Ge1 Zn2 [F-43m, #216]; the learned potential PET-MAD, at its own relaxed structure and not DFT's; V0 (MLIP-relaxed structure) 17.32 Å3/atom; MLIP formation energy (MLIP-relaxed structures) 0.119 eV/atom; energy relative to competing phases from a machine-learning potential at its own optimized geometries 119 meV per atom
As1 Co1 Sn1 [Pmn2_1, #31]; the learned potential PET-OMATPES, at its own relaxed structure and not DFT's; V0 (MLIP-relaxed structure) 17.60 Å3/atom; MLIP formation energy (MLIP-relaxed structures) -0.097 eV/atom; energy relative to competing phases from a machine-learning potential at its own optimized geometries 56 meV per atom
Au4 Mo1 O4 [P-4, #81]; the learned potential PET-MAD, at its own relaxed structure and not DFT's; V0 (MLIP-relaxed structure) 22.49 Å3/atom; MLIP formation energy (MLIP-relaxed structures) -0.670 eV/atom; energy relative to competing phases from a machine-learning potential at its own optimized geometries 272 meV per atom
Al3 Bi1 Te6 [R3, #146]; the learned potential PET-MAD, at its own relaxed structure and not DFT's; V0 (MLIP-relaxed structure) 36.27 Å3/atom; MLIP formation energy (MLIP-relaxed structures) -0.390 eV/atom; energy relative to competing phases from a machine-learning potential at its own optimized geometries 116 meV per atom
Pt7 Ta4 Te6 [P6_3/m, #176]; the learned potential PET-MAD, at its own relaxed structure and not DFT's; V0 (MLIP-relaxed structure) 23.73 Å3/atom; MLIP formation energy (MLIP-relaxed structures) -0.428 eV/atom; energy relative to competing phases from a machine-learning potential at its own optimized geometries 181 meV per atom
Ge1 Y2 [R-3, #148]; the learned potential PET-MAD, at its own relaxed structure and not DFT's; V0 (MLIP-relaxed structure) 26.19 Å3/atom; MLIP formation energy (MLIP-relaxed structures) -0.825 eV/atom; energy relative to competing phases from a machine-learning potential at its own optimized geometries 14 meV per atom
N4 Si2 Zr1 [P4_122, #91]; the learned potential PET-MAD, at its own relaxed structure and not DFT's; V0 (MLIP-relaxed structure) 10.04 Å3/atom; MLIP formation energy (MLIP-relaxed structures) -1.044 eV/atom; energy relative to competing phases from a machine-learning potential at its own optimized geometries 411 meV per atom
Ta2 Te3 [C2/m, #12]; the learned potential PET-MAD, at its own relaxed structure and not DFT's; V0 (MLIP-relaxed structure) 27.93 Å3/atom; MLIP formation energy (MLIP-relaxed structures) -0.426 eV/atom; energy relative to competing phases from a machine-learning potential at its own optimized geometries -26 meV per atom; vs experiment: volume 25.83 Å³/atom (diffraction)
Mo5 P3 [I4/mcm, #140]; the learned potential PET-MAD, at its own relaxed structure and not DFT's; V0 (MLIP-relaxed structure) 13.95 Å3/atom; MLIP formation energy (MLIP-relaxed structures) -0.367 eV/atom; energy relative to competing phases from a machine-learning potential at its own optimized geometries 157 meV per atom
Ga13 Si6 Ti3 [Cmmm, #65]; the learned potential PET-MAD, at its own relaxed structure and not DFT's; V0 (MLIP-relaxed structure) 17.53 Å3/atom; MLIP formation energy (MLIP-relaxed structures) -0.172 eV/atom; energy relative to competing phases from a machine-learning potential at its own optimized geometries 53 meV per atom
Fe2 Ge5 Mn4 [Ibam, #72]; the learned potential PET-OMATPES, at its own relaxed structure and not DFT's; V0 (MLIP-relaxed structure) 14.00 Å3/atom; MLIP formation energy (MLIP-relaxed structures) -0.146 eV/atom; energy relative to competing phases from a machine-learning potential at its own optimized geometries 54 meV per atom
La2 O5 Sb1 [P-1, #2]; the learned potential PET-MAD, at its own relaxed structure and not DFT's; V0 (MLIP-relaxed structure) 15.75 Å3/atom; MLIP formation energy (MLIP-relaxed structures) -2.925 eV/atom; energy relative to competing phases from a machine-learning potential at its own optimized geometries 71 meV per atom
Bi1 Ga1 O5 Zr1 [Cc, #9]; the learned potential PET-MAD, at its own relaxed structure and not DFT's; V0 (MLIP-relaxed structure) 13.90 Å3/atom; MLIP formation energy (MLIP-relaxed structures) -2.409 eV/atom; energy relative to competing phases from a machine-learning potential at its own optimized geometries 64 meV per atom
Ge1 In1 Ni1 [Pnma, #62]; the learned potential PET-OMATPES, at its own relaxed structure and not DFT's; V0 (MLIP-relaxed structure) 16.69 Å3/atom; MLIP formation energy (MLIP-relaxed structures) -0.130 eV/atom; energy relative to competing phases from a machine-learning potential at its own optimized geometries 44 meV per atom
Zn3HfO5 [Cmcm]; the learned potential PET-MAD, at its own relaxed structure and not DFT's; V0 (MLIP-relaxed structure) 10.21 Å3/atom; MLIP formation energy (MLIP-relaxed structures) -2.218 eV/atom; energy relative to competing phases from a machine-learning potential at its own optimized geometries 159 meV per atom
Pt5Se4 [P21/c]; the learned potential PET-MAD, at its own relaxed structure and not DFT's; V0 (MLIP-relaxed structure) 19.49 Å3/atom; MLIP formation energy (MLIP-relaxed structures) -0.105 eV/atom; energy relative to competing phases from a machine-learning potential at its own optimized geometries 268 meV per atom; vs experiment: volume 18.35 Å³/atom (diffraction), formation enthalpy -242.7 kJ/mol (monoclinic, 298 K)
Pb2InGaTe5 [Pna21]; the learned potential PET-MAD, at its own relaxed structure and not DFT's; V0 (MLIP-relaxed structure) 36.27 Å3/atom; MLIP formation energy (MLIP-relaxed structures) -0.456 eV/atom; energy relative to competing phases from a machine-learning potential at its own optimized geometries 31 meV per atom
Cu6 P1 [P4/mmm, #123]; the learned potential PET-MAD, at its own relaxed structure and not DFT's; V0 (MLIP-relaxed structure) 12.34 Å3/atom; MLIP formation energy (MLIP-relaxed structures) 0.003 eV/atom; energy relative to competing phases from a machine-learning potential at its own optimized geometries 47 meV per atom
SrPtN [P63/mmc]; the learned potential PET-MAD, at its own relaxed structure and not DFT's; V0 (MLIP-relaxed structure) 23.02 Å3/atom; MLIP formation energy (MLIP-relaxed structures) -0.686 eV/atom; energy relative to competing phases from a machine-learning potential at its own optimized geometries 103 meV per atom
As4 Ba3 Cu1 La1 [P2_1/c, #14]; the learned potential PET-MAD, at its own relaxed structure and not DFT's; V0 (MLIP-relaxed structure) 30.94 Å3/atom; MLIP formation energy (MLIP-relaxed structures) -1.088 eV/atom; energy relative to competing phases from a machine-learning potential at its own optimized geometries 212 meV per atom
Pd2HfO5 [C2/c]; the learned potential PET-MAD, at its own relaxed structure and not DFT's; V0 (MLIP-relaxed structure) 12.20 Å3/atom; MLIP formation energy (MLIP-relaxed structures) -1.517 eV/atom; energy relative to competing phases from a machine-learning potential at its own optimized geometries 220 meV per atom
Au1 Nb2 Sn4 [P4/mbm, #127]; the learned potential PET-MAD, at its own relaxed structure and not DFT's; V0 (MLIP-relaxed structure) 21.42 Å3/atom; MLIP formation energy (MLIP-relaxed structures) -0.032 eV/atom; energy relative to competing phases from a machine-learning potential at its own optimized geometries 105 meV per atom
O4 Pt1 Zr1 [P2_1/c, #14]; the learned potential PET-MAD, at its own relaxed structure and not DFT's; V0 (MLIP-relaxed structure) 11.31 Å3/atom; MLIP formation energy (MLIP-relaxed structures) -2.141 eV/atom; energy relative to competing phases from a machine-learning potential at its own optimized geometries 40 meV per atom
Rh3 Si4 [Pnma, #62]; the learned potential PET-MAD, at its own relaxed structure and not DFT's; V0 (MLIP-relaxed structure) 14.22 Å3/atom; MLIP formation energy (MLIP-relaxed structures) -0.741 eV/atom; energy relative to competing phases from a machine-learning potential at its own optimized geometries -7 meV per atom
Ga11 O10 Ta5 [Cmmm, #65]; the learned potential PET-MAD, at its own relaxed structure and not DFT's; V0 (MLIP-relaxed structure) 16.32 Å3/atom; MLIP formation energy (MLIP-relaxed structures) -1.570 eV/atom; energy relative to competing phases from a machine-learning potential at its own optimized geometries 131 meV per atom
Au1 Ba1 In1 O4 [P4_1, #76]; the learned potential PET-MAD, at its own relaxed structure and not DFT's; V0 (MLIP-relaxed structure) 16.70 Å3/atom; MLIP formation energy (MLIP-relaxed structures) -1.612 eV/atom; energy relative to competing phases from a machine-learning potential at its own optimized geometries 88 meV per atom
As1 Pt2 [P-3m1, #164]; the learned potential PET-MAD, at its own relaxed structure and not DFT's; V0 (MLIP-relaxed structure) 22.32 Å3/atom; MLIP formation energy (MLIP-relaxed structures) 0.021 eV/atom; energy relative to competing phases from a machine-learning potential at its own optimized geometries 344 meV per atom
Ta3Co4B7 [Cmcm]; the learned potential PET-OMATPES, at its own relaxed structure and not DFT's; V0 (MLIP-relaxed structure) 9.31 Å3/atom; MLIP formation energy (MLIP-relaxed structures) -0.498 eV/atom; energy relative to competing phases from a machine-learning potential at its own optimized geometries 93 meV per atom
Cu3 Pd1 Sb1 Se5 [P2_1, #4]; the learned potential PET-MAD, at its own relaxed structure and not DFT's; V0 (MLIP-relaxed structure) 21.93 Å3/atom; MLIP formation energy (MLIP-relaxed structures) -0.268 eV/atom; energy relative to competing phases from a machine-learning potential at its own optimized geometries 8 meV per atom
Ba2 O1 [Ibam, #72]; the learned potential PET-MAD, at its own relaxed structure and not DFT's; V0 (MLIP-relaxed structure) 46.33 Å3/atom; MLIP formation energy (MLIP-relaxed structures) -1.880 eV/atom; energy relative to competing phases from a machine-learning potential at its own optimized geometries -19 meV per atom
Ce1 Nb2 Sb4 [Pbcm, #57]; the learned potential PET-OMATPES, at its own relaxed structure and not DFT's; V0 (MLIP-relaxed structure) 25.25 Å3/atom; MLIP formation energy (MLIP-relaxed structures) -0.431 eV/atom; energy relative to competing phases from a machine-learning potential at its own optimized geometries 214 meV per atom
Sr3Y2Se8 [P21/m]; the learned potential PET-MAD, at its own relaxed structure and not DFT's; V0 (MLIP-relaxed structure) 29.77 Å3/atom; MLIP formation energy (MLIP-relaxed structures) -1.809 eV/atom; energy relative to competing phases from a machine-learning potential at its own optimized geometries 161 meV per atom